Computed values

## VIn₄ in Im3̄m, no. 229
MACE-MPA-0 (machine-learned potential) results
bulk modulus B0: 54 GPa

## Cu₂ZnTiS₂Se₂ in Aem2, no. 39
HSE06 hybrid DFT results
remark: doubtful: it includes the strain energy of another functional's geometry
energy per atom referenced to the Fmm2 atomic arrangement: 82.96 meV/atom

## Sr₂HfRhO₆ in Fm3̄m, no. 225, at 10 GPa
DFT-LDA results
average DOS within approximately ±0.2 eV of the Fermi level: 0.467 states/eV per atom

## UGe₂ in Cmmm, no. 65
HSE06 hybrid DFT results
net magnetic moment μ: 0.64 μB/atom
experimental value: saturation moment per atom 0.5 μB

## Hf4O4TeS3 in Amm2
HSE06+D3 results
total energy with respect to the I4mm configuration with 57% unlike-atom pairs: 3.340 meV/atom

## PtNi3Si2 in P-6m2, at 3 GPa
r2SCAN meta-GGA results
length of lattice vector a: 3.985 angstrom
unit-cell edge length c: 5.117 angstrom
theoretical density: 10.09 g/cm^3
⟨dNN⟩: 2.342 angstrom
shortest Pt–neighbor distance in the first coordination shell: 2.301 angstrom
distance from platinum to the furthest atom in its first coordination sphere: 2.666 angstrom

## C₅H₅NO in P4₁2₁2, no. 92
HSE06+D3 results
length of lattice vector a: 5.688 angstrom
unit-cell edge length c: 13.80 angstrom
theoretical density: 1.415 g/cm^3
⟨dNN⟩: 1.116 angstrom
shortest C–neighbor distance in the first coordination shell: 1.080 angstrom
distance from carbon to the furthest atom in its first coordination sphere: 1.082 angstrom
experimental value: a = 5.661, c = 13.625 Å (295 K, diffraction)

## cubic perovskite SrFeO₃
DFT (PBEsol) results
V/N: 10.9 Å3/atom

## SnPtNi₆ in P4/mmm, no. 123
DFT (PBEsol) results
net magnetic moment μ: 0.23 μB/atom

## Ti₃TaTl₂C₂ in P3m1, no. 156, at 6 GPa
PBEsol+DMFT results
long-time d-shell moment in the paramagnet (maximum over sites): 0.084 μB
largest instantaneous d-shell moment m_inst: 1.565 μB
quasiparticle mass enhancement: 1.078

## Pb₃Sn₃Se₅Te in C2/m, no. 12
r2SCAN meta-GGA results
heat of formation: -0.50 eV per atom

## PtPdCu3 in Imm2, on the lattice of PtPdNi3
HSE06 hybrid DFT results
computed Eg: 0.00 eV

## ilmenite-type ZnSnO₃, -0.5% uniaxial strain along [0001]
PBE0@PBE results
computed smallest direct gap: 4.166 eV
experimental value: unstrained ZnSnO3 (R-3): optical gap 3.7 eV (at an unstated temperature, by optical absorption)

## Cs₂PtC₆N₆ in P3̄1m, no. 162
DFT (PBEsol) results
static dielectric constant: 3.6

## Tl₂NaSbO₄ in I4̄, no. 82
GAM results
electron band mass: 0.70 m₀

## Ga₂STe₂ in Imm2, no. 44
OFR2 results
computed Eg: 1.56 eV